Computed values

When Ca26BiS27 [I4/mmm] is calculated with DFT (r2SCAN), the theoretical bandgap is 0.31 eV.

When Na3InCl6 [P-31c] is calculated with r²SCAN+rVV10, the theoretical bandgap is 4.54 eV.

When LiPbOBr [P4/nmm] is calculated with HSE06+D3, the theoretical bandgap is 2.79 eV.

We ran hybrid DFT (HSE06) on tetragonal perovskite lead titanate and found that its theoretical bandgap is 2.95 eV.

We ran hybrid DFT (HSE06) on TlAsTeO6 [P312] and found that its theoretical bandgap is 3.23 eV.

We ran DFT (r2SCAN) on Ti4Sn2C3 [P-3m1] and found that its theoretical bandgap is 0.00 eV.

When BeCo2O4 [Fd-3m] is calculated with hybrid DFT (HSE06), the theoretical bandgap is 4.07 eV.

When Hg2PtCl7 [P-1] is calculated with hybrid DFT (HSE06), the theoretical bandgap is 2.33 eV.

We ran r²SCAN+rVV10 on CaSnAs2 [I4/mcm] and found that its theoretical bandgap is 0.00 eV.

We ran hybrid DFT (HSE06) on Sc4O4SeS [P-6m2] and found that its theoretical bandgap is 2.19 eV.

We ran hybrid DFT (HSE06) on NaB5C [P4mm] and found that its theoretical bandgap is 1.92 eV.

We ran hybrid DFT (HSE06) on Ba3Er2O5Te [P4/mmm] (remark: 4f levels left out) and found that its theoretical bandgap is 3.03 eV.

When KCdCl3 [Pnma] is calculated with hybrid DFT (HSE06), the theoretical bandgap is 5.07 eV.

Measurements on Sr2SiS4 (P21/m) find a band gap of 4.35 eV (monoclinic P21/m, powder, diffuse reflectance). When Sr2SiS4 [P21/m] is calculated with hybrid DFT (HSE06), the theoretical bandgap is 3.96 eV.

We ran GW (G0W0@r²SCAN) on Sr2Ca9O11 [C2/m] (start: r²SCAN) and found that its theoretical bandgap is 6.25 eV.

When MgPtF6 [R-3] is calculated with DD-r²SCANH with spin-orbit coupling, the theoretical bandgap is 7.42 eV.

Experiment gives CuAlSe2 (I-42d) a band gap of 2.67 eV (direct). We ran hybrid DFT (HSE06) on chalcopyrite copper aluminum diselenide and found that its theoretical bandgap is 2.33 eV.

When Ga2SeS2 [Imm2] is calculated with hybrid DFT (HSE06), the theoretical bandgap is 1.68 eV.

We ran hybrid DFT (HSE06) on LaBN2 [R-3c] and found that its theoretical bandgap is 3.09 eV.

We ran hybrid DFT (HSE06) on PbFCl-type strontium fluoroiodide and found that its theoretical bandgap is 5.49 eV.

In the lab, YCuOSe (P4/nmm) shows an optical gap of 2.58 eV (polycrystal, bulk sample). We ran hybrid DFT (HSE06) on YCuOSe [R-3m] and found that its theoretical bandgap is 2.13 eV.

We ran hybrid DFT (HSE06) on BaErCuSe3 [Cmcm] (remark: 4f levels left out) and found that its theoretical bandgap is 1.74 eV.

When Rb2SiS3 [C2/m] is calculated with an optimally tuned hybrid with spin-orbit coupling, the theoretical bandgap is 5.25 eV.

We ran DFT (r2SCAN) on johachidolite CaAlB3O7 and found that its theoretical bandgap is 5.93 eV.

We ran DFT (r2SCAN) on BaCl2·H2O [Pnma] and found that its theoretical bandgap is 5.91 eV.

Experimentally, La3InO (Pm-3m) has a band gap of 0 eV (perovskite, a metal, no gap). We ran DFT (PBE) on antiperovskite La3InO [Pm-3m] and found that its theoretical bandgap is 0.00 eV.

We ran DD-r²SCANH with spin-orbit coupling on Cs4Mo3O10(OH)2 [P1] and found that its theoretical bandgap is 7.66 eV.

We ran DFT (r2SCAN) on La3Mg3Ni2Au [Pnma] and found that its theoretical bandgap is 0.00 eV.

When BePdF4 [C2/c] is calculated with hybrid DFT (HSE06), the theoretical bandgap is 3.83 eV.

We ran hybrid DFT (HSE06) on TlCuHfS3 [Cmcm] and found that its theoretical bandgap is 1.74 eV.

We ran hybrid DFT (HSE06) on BaSnOI2 [C2/m] and found that its theoretical bandgap is 2.92 eV.

We ran DFT (r2SCAN) on TmS2 [P21/c] (remark: 4f levels left out) and found that its theoretical bandgap is 0.73 eV.